DFT-PBEsol gives N substituting for C (site 2 of 6) in ZrSiC2 [P3m1] (1 in 24) a lattice constant a of 3.281 Å, a lattice parameter c of 16.83 Å, a mean distance between the dopant and its 4 nearest neighbours of 1.995 Å and a relative change in mean atomic volume of -0.386 %. PET-MAD-S 1.6 (machine-learned potential) predicts that a (001) slab of C54 TiSi2 (8.6 Å thick film) has a surface energy γ of 1.95 J/m2. DFT-PBEsol gives the (100) surface of Al3N2As [Imm2] (8.2 Å film) a calculated lowest direct bandgap of 1.486 eV. DFT-PBE gives a (11-20) slab of Li2BiNbO6 [R-3, no. 148] (10.3 Å thick film) a conduction band minimum below the vacuum level of 5.96 eV. DFT (LDA) predicts that the point defect Cl_O (site 3 of 6) in La3YO6 [P3m1, no. 156] (1 of 18 replaced) has a lattice constant a of 3.857 Å, a lattice parameter c of 11.94 Å, a mean distance between the dopant and its 6 nearest neighbours of 2.887 Å and a relative change in mean atomic volume of 3.182 %. DFT-r2SCAN gives the point defect Sb_Ge (next to 3 Co and 6 Ti) in Ti3Co3Ge2Si [P3, no. 143] (1 of 6 replaced) a substitution energy of 0.93 eV. DFT (LDA) gives a (11-20) slab of Ni2PAs [P-6m2, no. 187] (7.0 Å thick film) a surface energy γ of 1.40 J/m2. PBE+D3(BJ) gives Mg3ZnSi4O12 [C2, no. 5] an electron band mass of 0.44 m_0. PET-OMat-S (machine-learned potential) gives AgInSe2 [P4/nmm, no. 129] a cell volume per atom of 23.3 Å^3/atom. When AgInSe2 (I-42d) is measured, the volume is 27.00 Å³/atom (diffraction). rSCAN gives a (110) slab of HfTaNbC3 [I4mm, no. 107] (9.1 Å thick film) (remark: doubtful: it includes the strain energy of another functional's geometry) a surface energy γ of 1.56 J/m2. DFT-PBE gives the point defect Te_P in YAlPAs [Pmm2, no. 25] (1 of 8 replaced) a calculated width of the largest electronic gap close to EF of 0.572 eV and a calculated gap between the highest occupied and lowest unoccupied levels of 0.000 eV. WC predicts that a (001) slab of SrPtIn2 [Cmcm, no. 63] (11.8 Å thick film) has a calculated band gap of 0.00 eV. DFT-r2SCAN gives the point defect Pb_In in In2AlP2Sb [I-4m2, no. 119] (1 of 10 replaced) (remark: doubtful: the moment doesn't fit the electron count, so bands are partly filled on this k-mesh) a net spin magnetisation per cell of 0.750 μB and a maximum atom-resolved spin moment of 0.079 μB. DFT (LDA) gives the neutral point defect V_B in AlB2N3 [Cm, no. 8] (36-atom cell, μi = μi(pure element)) (remark: doubtful: it includes the strain energy of another functional's geometry) a formation energy E_f of 9.01 eV. DFT-PBE gives the point defect As_P (next to 3 Al and 1 P) in GaAlP2 [R3m, no. 160] (1 of 14 replaced) a substitution energy of 0.34 eV. DFT-PBE predicts that a thin (11-20)-oriented layer of ScInN2 (thickness ~7 Å, Ga replacing the outermost Sc atoms) has a conduction band minimum below the vacuum level of 4.33 eV. DFT-PBEsol gives a neutral Cu vacancy in AgCuAl [Imm2] (27-atom cell, from the pure elements) a formation energy E_f of 0.43 eV. vdW-DF-cx predicts that a (110) slab of SnPbS2 [P4/mmm, no. 123] (8.8 Å thick film) has an ionization energy of 3.88 eV. SevenNet-l3i5 (machine-learned potential) gives GeSb2Se2Te2 [R-3m] a bulk modulus of 49 GPa. PET-OMat-S+D3(BJ) (machine-learned potential) predicts that the neutral point defect V_N in willemite-II Si3N4 (in the nitrogen-rich limit, using a cell of 28 atoms) has a formation energy E_f of 4.80 eV. MACE-MPA-0 (machine-learned potential) predicts that MoCrAl [I4mm, no. 107] has a cell volume per atom of 14.3 Å^3/atom. DFT-PBEsol gives a thin (001)-oriented layer of In2Sn (t_film ≈ 7 Å, surface ∥ parent {110}_tet, Mg replacing the outermost In) an electron work function of 3.88 eV. DFT-r2SCAN predicts that HfMoN2O2 [C2/m, no. 12] has an electron band mass of 0.79 m_0. RPBE gives the (111) surface of Cr [Im-3m] (9.9 Å film) (remark: doubtful) a DOS near EF (about ±0.2 eV) of 0.816 states/eV per atom.